1. Nb14AlSn (space group P4/mmm, No. 123): DFT-r2SCAN (remark: metallic, and in good metals electrons carry most of the heat) B/G ratio 4.24, longitudinal sound velocity 5.16 km s⁻¹, S-wave velocity VS 2.19 km s⁻¹, vm 2.47 km s⁻¹, Debye temperature θD 280 K, theoretical minimum κL 0.77 W m⁻¹ K⁻¹
2. YRuIn3 (space group Pm-3m, No. 221): DFT-r2SCAN (remark: metallic, and in good metals electrons carry most of the heat) B/G ratio 2.11, longitudinal sound velocity 4.40 km s⁻¹, S-wave velocity VS 2.37 km s⁻¹, vm 2.65 km s⁻¹, Debye temperature θD 284 K, theoretical minimum κL 0.66 W m⁻¹ K⁻¹
3. RbC6HO4Cl2·2H2O (space group P21/c, No. 14): r²SCAN+rVV10 B/G ratio 2.26, longitudinal sound velocity 3.90 km s⁻¹, S-wave velocity VS 2.06 km s⁻¹, vm 2.30 km s⁻¹, Debye temperature θD 301 K, theoretical minimum κL 0.86 W m⁻¹ K⁻¹
4. Pd6CuZn (space group P4/mmm, No. 123): DFT-r2SCAN (remark: metallic, and in good metals electrons carry most of the heat) B/G ratio 4.05, longitudinal sound velocity 4.57 km s⁻¹, S-wave velocity VS 1.97 km s⁻¹, vm 2.22 km s⁻¹, Debye temperature θD 273 K, theoretical minimum κL 0.80 W m⁻¹ K⁻¹
5. BaCeO3 (space group Pnma): DFT-r2SCAN B/G ratio 2.37, longitudinal sound velocity 5.46 km s⁻¹, S-wave velocity VS 2.84 km s⁻¹, vm 3.18 km s⁻¹, Debye temperature θD 367 K, theoretical minimum κL 0.93 W m⁻¹ K⁻¹; vs expt.: Debye temperature = 365 K (polycrystal, calorimetric, adiabatic calorimetry)
6. Sc2NiGe2 (space group C2/m, No. 12): DFT-r2SCAN (remark: metallic, and in good metals electrons carry most of the heat) B/G ratio 1.73, longitudinal sound velocity 5.94 km s⁻¹, S-wave velocity VS 3.40 km s⁻¹, vm 3.77 km s⁻¹, Debye temperature θD 437 K, theoretical minimum κL 1.1 W m⁻¹ K⁻¹
7. Ba3Cu2 (space group P-3m1, No. 164): DFT-r2SCAN (remark: metallic, and in good metals electrons carry most of the heat) B/G ratio 1.94, longitudinal sound velocity 2.56 km s⁻¹, S-wave velocity VS 1.42 km s⁻¹, vm 1.58 km s⁻¹, Debye temperature θD 142 K, theoretical minimum κL 0.27 W m⁻¹ K⁻¹
8. ScNiZn4 (space group Pmma, No. 51): DFT-r2SCAN (remark: metallic, and in good metals electrons carry most of the heat) B/G ratio 2.65, longitudinal sound velocity 4.77 km s⁻¹, S-wave velocity VS 2.39 km s⁻¹, vm 2.68 km s⁻¹, Debye temperature θD 323 K, theoretical minimum κL 0.87 W m⁻¹ K⁻¹
9. ordered MgTe0.5Se0.5 (space group Cm, No. 8): r²SCAN+rVV10 B/G ratio 2.94, longitudinal sound velocity 4.22 km s⁻¹, S-wave velocity VS 2.04 km s⁻¹, vm 2.30 km s⁻¹, Debye temperature θD 221 K, theoretical minimum κL 0.48 W m⁻¹ K⁻¹
10. Y5As4S (space group Immm): DFT-r2SCAN (remark: metallic, and in good metals electrons carry most of the heat) B/G ratio 1.43, longitudinal sound velocity 5.51 km s⁻¹, S-wave velocity VS 3.31 km s⁻¹, vm 3.66 km s⁻¹, Debye temperature θD 378 K, theoretical minimum κL 0.81 W m⁻¹ K⁻¹
11. CaLa3Y3 (space group P-1, No. 2): DFT-r2SCAN (remark: metallic, and in good metals electrons carry most of the heat) B/G ratio 1.62, longitudinal sound velocity 3.31 km s⁻¹, S-wave velocity VS 1.92 km s⁻¹, vm 2.13 km s⁻¹, Debye temperature θD 191 K, theoretical minimum κL 0.36 W m⁻¹ K⁻¹
12. C10H14N3NaO5S (space group P-1, No. 2): r²SCAN+rVV10 B/G ratio 2.11, longitudinal sound velocity 4.63 km s⁻¹, S-wave velocity VS 2.49 km s⁻¹, vm 2.78 km s⁻¹, Debye temperature θD 395 K, theoretical minimum κL 1.2 W m⁻¹ K⁻¹
13. Fe2Sn(PO4)3 (space group R-3c, No. 167): r²SCAN+U B/G ratio 2.43, longitudinal sound velocity 7.45 km s⁻¹, S-wave velocity VS 3.84 km s⁻¹, vm 4.30 km s⁻¹, Debye temperature θD 549 K, theoretical minimum κL 1.5 W m⁻¹ K⁻¹
14. SrNi3Ga2 (space group P6/mmm, No. 191): DFT-r2SCAN (remark: metallic, and in good metals electrons carry most of the heat) B/G ratio 1.86, longitudinal sound velocity 5.15 km s⁻¹, S-wave velocity VS 2.88 km s⁻¹, vm 3.21 km s⁻¹, Debye temperature θD 382 K, theoretical minimum κL 0.97 W m⁻¹ K⁻¹
15. kyawthuite (BiSbO4): DFT-r2SCAN B/G ratio 1.54, longitudinal sound velocity 4.72 km s⁻¹, S-wave velocity VS 2.78 km s⁻¹, vm 3.08 km s⁻¹, Debye temperature θD 389 K, theoretical minimum κL 1.0 W m⁻¹ K⁻¹
16. V5Ru3 (space group Cmmm, No. 65): DFT-r2SCAN (remark: metallic, and in good metals electrons carry most of the heat) B/G ratio 2.07, longitudinal sound velocity 6.68 km s⁻¹, S-wave velocity VS 3.62 km s⁻¹, vm 4.04 km s⁻¹, Debye temperature θD 509 K, theoretical minimum κL 1.4 W m⁻¹ K⁻¹